DFT results

Crystal & Symmetry & Case & Method & Result & expt. \\
\hline
Na5Fe3O8 & P43212 & - & r2SCAN+U & cell volume per atom 11 Å^3/atom & - \\
Au₅Rb & P6/mmm, no. 191 & - & r2SCAN meta-GGA & calculated density 13.48 g/cm3; ΔE vs. competing phases -43 meV/atom; energy of cohesion 3.19 eV/atom; Fermi-level density of states 0.22 per eV per atom & - \\
AgNaRb₂Te₂ & P-4m2, no. 115 & - & DFT (PBE) & formation energy -0.8 eV/atom & - \\
Li₄PO₄F & P2₁, no. 4 & - & r2SCAN meta-GGA & electronic contribution to the dielectric constant from r2SCAN 2.31 & - \\
Li₅Te₂Cl & P3m1, no. 156 & - & HSEsol & calculated bandgap energy 3.2 eV & - \\
praseodymium scandate & Cmcm, no. 63 & - & r2SCAN meta-GGA & cell volume per atom 13 Å^3/atom & PrScO3 (Pnma): volume = 13.01 Å³/atom (298 K, diffraction) \\
lithium nickel oxide & C2, no. 5 & ion: Li, by: vacancy & the learned potential PET-OMat (on structures that it relaxed and DFT didn't) & lithium vacancy migration energy E_m (machine-learning interatomic potential) 0.88 eV; MLIP migration energy for three-dimensional vacancy-mediated Li diffusion 1.12 eV & - \\
InCo₂Gd & Pmma, no. 51 & - & r2SCAN meta-GGA & maximum local magnetic moment 7.15 Bohr magnetons; μ_0M_s 0.00 T; Fermi-level spin polarization magnitude 0.0 %; E(lowest non-FM order) − E(FM) -31 meV per magnetic atom & - \\
OsThCl & P-3m1, no. 164 & - & r2SCAN+rVV10 & calculated density 9.64 g/cm3; ΔE vs. competing phases 57 meV/atom; energy of cohesion 6.62 eV/atom; Fermi-level density of states 0.56 per eV per atom & - \\
cesium tetrachloroaluminate & I4/mcm, no. 140 & - & r2SCAN+rVV10 & formation energy -2.1 eV/atom & - \\
Pd2I5Br & P-1 & - & HSE06 hybrid DFT & calculated bandgap energy 0.0 eV & - \\
SrPb₂PF₁₁ & P1, no. 1 & - & HSE06 hybrid DFT & calculated minimum direct band gap 6.55 eV & - \\
CrVO4-type VPO4 & Cmcm & - & r2SCAN+U & formation energy -2.6 eV/atom & - \\
MnMoP & P-62m, no. 189 & - & r2SCAN meta-GGA & maximum local magnetic moment 2.52 Bohr magnetons; μ_0M_s 0.00 T; Fermi-level spin polarization magnitude 0.0 %; E(lowest non-FM order) − E(FM) -112.2 meV per magnetic atom & - \\
CuLi₄B₄ & P-3m1, no. 164 & - & DFT (PBE) & formation energy -0.1 eV/atom & - \\
CuYS₂ & P2₁2₁2₁, no. 19 & - & r2SCAN meta-GGA & cell volume per atom 20 Å^3/atom & CuYS2 (Pnma): volume = 21.06 Å³/atom (diffraction) \\
ZnSeO3·H2O & Ama2 & - & r2SCAN+D4 & total magnetic moment per atom 0.0 μ_B/atom & - \\
CoMnSb₂ & P-3m1, no. 164 & transition: Curie & r2SCAN linear response, Monte Carlo & linear-response Curie temperature T_C 623 K & - \\
RbCs₂Cl₃ & P-3m1, no. 164 & - & r2SCAN+rVV10 & cell volume per atom 33 Å^3/atom & - \\
Pb2Os(CN)4 & I4/mmm & - & r2SCAN meta-GGA & calculated density 4.79 g/cm3; ΔE vs. competing phases 311 meV/atom; energy of cohesion 5.46 eV/atom & - \\
Ni₆Ge₂P & I4/mmm, no. 139 & - & r2SCAN meta-GGA & formation energy -0.3 eV/atom & - \\
Cu₃K₃As₂ & R-3m, no. 166 & - & DFT (PBE) & calculated density 3.74 g/cm3; ΔE vs. competing phases -22 meV/atom; energy of cohesion 2.70 eV/atom & - \\
Be₁₆Co₆V & Fd-3m, no. 227 & without spin polarization & r2SCAN meta-GGA & bulk elastic modulus 159 GPa & - \\
Ir₂Ta₃Si₃ & Cmcm, no. 63 & - & DFT (PBE) & calculated density 13.77 g/cm3; ΔE vs. competing phases 82 meV/atom; energy of cohesion 7.26 eV/atom; Fermi-level density of states 0.55 per eV per atom & - \\
YbNiSi2 & Cmcm & - & r2SCAN meta-GGA & bulk elastic modulus 99 GPa & - \\
Th₃Bi₄O₈S₄ & I4/mmm, no. 139 & - & HSE06 hybrid DFT & calculated minimum direct band gap 1.30 eV & - \\
Nb₂HfBr₆ & P1, no. 1 & without spin polarization & r2SCAN+D4 & cell volume per atom 27 Å^3/atom & - \\
vacancy-ordered double perovskite cesium hexabromostannate & - & - & r2SCAN meta-GGA & total magnetic moment per atom 0.0 μ_B/atom & - \\
Pt4ZnGa2Ge & P1 & - & r2SCAN meta-GGA & calculated density 14.73 g/cm3; ΔE vs. competing phases 74 meV/atom; energy of cohesion 4.79 eV/atom; Fermi-level density of states 0.196 per eV per atom & - \\
Ca₂NI & R-3m, no. 166 & - & DFT (PBE) & calculated bandgap energy 2.3 eV & - \\
Cs₂SiH₂Br₄ & P4/mmm, no. 123 & - & G0W0@r2SCAN & calculated direct–fundamental quasiparticle gap difference (G₀W₀, electron–hole interaction neglected) 0.22 eV & - \\
orthorhombic Cu2GeSe3 & Imm2 & - & HSE06 hybrid DFT & calculated bandgap energy 0.1 eV & band gap = 0.78 eV \\